Calculated properties

monoclinic Sr₄AsSbBr₂ (P2/m) was studied in hybrid DFT (HSE06), where its calculated band-gap energy equals 1.67 eV.
monoclinic AgCNS (Cm) was studied in r2SCAN-L, where its calculated band-gap energy equals 2.40 eV. In experiments on AgCNS (C2/c), the band gap is 3.4 eV (powder, nanostructure, diffuse reflectance).
In4P3Sb (P-43m) was studied in DFT (LDA), where its calculated band-gap energy equals 0.00 eV.
orthorhombic In₃Ir₃ZrHf₂Mg₃ (Imm2) was studied in DFT (LDA), where its calculated band-gap energy equals 0.71 eV.
Within hybrid DFT (HSE06), orthorhombic ordered HgS₀.₅Te₀.₅ (Pmn2₁) (at a pressure of 1.5 GPa) is found to have a calculated band-gap energy of 0.00 eV.
tetragonal CuAuIn₄ (I422) was studied in AM05, where its calculated band-gap energy equals 0.00 eV.
Within DFT (PBEsol), Ta2Si (I4/mcm) (+2.4% uniaxial strain along [100]) is found to have a calculated band-gap energy of 0.00 eV. As measured, unstrained Ta2Si (I4/mcm) has a band gap of 0 eV (metallic, no gap).
tetragonal Au₂LaSi₂ (I4/mmm) was studied in r2SCAN+SOC, where its calculated band-gap energy equals 0.00 eV.
Within hybrid DFT (HSE06), monoclinic NiNaO₂ (P2₁/c) is found to have a calculated band-gap energy of 2.08 eV.
Within PBEsol+DMFT, orthorhombic Ru₃TiSc₂Si₃ (Amm2) is found to have a calculated band-gap energy of 0.00 eV.
Within DFT (r2SCAN), rhombohedral YLaS₂ (R3̄m) is found to have a calculated band-gap energy of 0.00 eV.
Within HSE12s, rhombohedral SrCO₃ (R3m) is found to have a calculated band-gap energy of 6.69 eV.